Calculated properties

Br4PtTl2 (space group P4/mmm) / PBE0 / calculated VBM–CBM gap: 3.01 eV
Cl6LiNaPb2 (space group R3) / TASK / calculated VBM–CBM gap: 5.35 eV
(10-10)-oriented Al6CoGa2 surface (space group P-62m), d_slab = 11.8 Å / HSE03 / calculated VBM–CBM gap: 0.00 eV
H2HfS2 (space group C2/m) / HSE06+D3(BJ) / calculated VBM–CBM gap: 2.06 eV
NiAgZn4 (space group C2/m), (100) surface, 4.3 Å film / r2SCAN / calculated VBM–CBM gap: 0.00 eV
CoO3Te (space group Pnma) / PBE0 (remark: not the ground state) / calculated VBM–CBM gap: 4.47 eV
YNi4Sb2 (space group P42/mnm), (100) surface, 11.1 Å film / optB86b-vdW / calculated VBM–CBM gap: 0.00 eV
CGa2Nb3 (space group P4132) / HSE06 / calculated VBM–CBM gap: 0.00 eV
(10-10)-oriented Cu2Si surface (space group P-62m), d_slab = 15.9 Å / HISS / calculated VBM–CBM gap: 0.00 eV
perite (BiClO2Pb) / HSEsol / calculated VBM–CBM gap: 3.04 eV; vs experiment: optical gap 2.45 eV (at an unstated temperature, by diffuse reflectance, on a powder)
(1 1 0)-oriented BaPdSr3 surface (space group Cmc21), d_slab = 22.2 Å / vdW-DF3-opt2 / calculated VBM–CBM gap: 0.00 eV
(0 1 0)-oriented La3Ni2Si3 surface (space group Cmcm), d_slab = 10.9 Å / r2SCAN+rVV10 / calculated VBM–CBM gap: 0.00 eV
AlRh12Ti3 (space group Fmm2) / r2SCAN / calculated VBM–CBM gap: 0.00 eV
N4NaNbSc2 (space group Fmm2) / HSE06 / calculated VBM–CBM gap: 2.06 eV
InGa2TeSe2 (space group Cm), sheet, 1 layer / HSE06+D3(BJ) / calculated VBM–CBM gap: 2.04 eV
(1 0 0)-oriented BiMoTi4 surface (space group C2/m), d_slab = 14.3 Å / HSEsol / calculated VBM–CBM gap: 0.00 eV
O5TiV2 (space group Cmcm) / HSE06 / calculated VBM–CBM gap: 1.84 eV
monoclinic ScOF (space group P21/c), (010) surface, 7.7 Å film / LDA / calculated VBM–CBM gap: 2.77 eV
CoSb2-type P2Rh / PBEsol / calculated VBM–CBM gap: 0.45 eV; vs experiment: optical gap 1.0 eV (300 K, direct, approximate)
(1 1 0)-oriented TiZn5Zr4 surface (space group P4/mmm), d_slab = 4.6 Å / HSE06 / calculated VBM–CBM gap: 0.00 eV
(1 1 0)-oriented GeRu4Si3 surface (space group P4/mmm), d_slab = 10.4 Å / HSE06 / calculated VBM–CBM gap: 0.00 eV
Lu2O8PSb (space group P-42m) / DD-PBE0 / calculated VBM–CBM gap: 5.33 eV
(11-20)-oriented PdSn surface (space group P63/mmc), d_slab = 8.1 Å / HSE06 / calculated VBM–CBM gap: 0.00 eV; vs experiment: bulk PdSn (B31, Pnma): band gap 0 eV (a metal, no gap)
CaP4Pd4Sr3 (space group Pmm2) / HISS / calculated VBM–CBM gap: 0.00 eV